Calculated properties

formula	space group	system	theory	remark	result	lab value
PbSi6C	P1	-	PBEsol	-	D(E) averaged from about 0.2 eV below to about 0.2 eV above EF 0.202 states/eV per atom	-
B2 AuCd	Pm-3m	-	r²SCAN	-	D(E) averaged from about 0.2 eV below to about 0.2 eV above EF 0.236 states/eV per atom; average band velocity magnitude at EF 15.82 10⁵ m/s	-
tetragonal Ni2MnGa	#139	+3% uniaxial strain along [100]	PBEsol	-	D(E) averaged from about 0.2 eV below to about 0.2 eV above EF 0.550 states/eV per atom; average band velocity magnitude at EF 4.031 10⁵ m/s; spin polarization around the Fermi energy -13.46 %; maximum spin magnetic moment on a single atom 3.140 Bohr magnetons; E_strain 4.552 meV/atom; uniaxial stress σ (positive in tension) 3.742 GPa	unstrained Ni2MnGa (tetragonal martensite): ordered moment = 2.83 μB (for Mn, extrapolated to 0 K by fit, polarised neutron scattering)
YTaTe4	P-6m2	at 1.5 GPa	PBEsol	-	D(E) averaged from about 0.2 eV below to about 0.2 eV above EF 0.936 states/eV per atom	-
full-Heusler Co2FeGa	-	-	LDA	-	D(E) averaged from about 0.2 eV below to about 0.2 eV above EF 0.380 states/eV per atom; average band velocity magnitude at EF 4.732 10⁵ m/s; spin polarization around the Fermi energy 19.55 %; maximum spin magnetic moment on a single atom 2.724 Bohr magnetons	-
Ba2TaZrO6	P4/mmm	at 2.5 GPa	PBEsol	-	D(E) averaged from about 0.2 eV below to about 0.2 eV above EF 0.183 states/eV per atom	-
Au3CdPb	P3m1	-1% uniaxial strain along [11-20]	PBEsol	-	D(E) averaged from about 0.2 eV below to about 0.2 eV above EF 0.292 states/eV per atom; E_strain 0.070 meV/atom; uniaxial stress σ (positive in tension) -0.073 GPa	-
Ag2InSn	P3m1	-2% biaxial strain in the (0001) plane	r²SCAN	doubtful	D(E) averaged from about 0.2 eV below to about 0.2 eV above EF 0.290 states/eV per atom	-
HfTaSi	Amm2	+1.5% uniaxial strain along [010]	PBE	-	D(E) averaged from about 0.2 eV below to about 0.2 eV above EF 0.725 states/eV per atom; E_strain 1.151 meV/atom; uniaxial stress σ (positive in tension) 1.394 GPa	-
monoclinic TiPdSi2	#11	+2.4% shear strain between [001] and [010]	PBEsol	-	D(E) averaged from about 0.2 eV below to about 0.2 eV above EF 0.333 states/eV per atom; E_strain 2.180 meV/atom; shear stress σs 1.987 GPa	-
cubic SrRuO3	Pm-3m	-	r²SCAN	-	D(E) averaged from about 0.2 eV below to about 0.2 eV above EF 0.236 states/eV per atom; spin polarization around the Fermi energy -63.63 %; maximum spin magnetic moment on a single atom 1.504 Bohr magnetons	SrRuO3 (Pnma): ordered moment = 1.4 μB (for Ru, neutron powder diffraction)
trigonal ordered Sn0.5Ge0.5Se2	#164	+2.4% uniaxial strain along [0001]	LDA (VWN)	-	D(E) averaged from about 0.2 eV below to about 0.2 eV above EF 0.270 states/eV per atom	-
cubic ordered Cr3Ga0.5Al0.5	#200	on the lattice of Mo6GaAl	AM05	doubtful	D(E) averaged from about 0.2 eV below to about 0.2 eV above EF 0.862 states/eV per atom	-
Cr4SeTe3	P4mm	-	LAK	not the ground state	D(E) averaged from about 0.2 eV below to about 0.2 eV above EF 0.422 states/eV per atom; spin polarization around the Fermi energy 39.98 %; maximum spin magnetic moment on a single atom 0.442 Bohr magnetons	-
orthorhombic TaWN2	#25	-	PBEsol	-	D(E) averaged from about 0.2 eV below to about 0.2 eV above EF 0.388 states/eV per atom	-
tetragonal ordered Hf0.5Zr0.5C	#123	-	PBEsol	-	D(E) averaged from about 0.2 eV below to about 0.2 eV above EF 0.144 states/eV per atom	-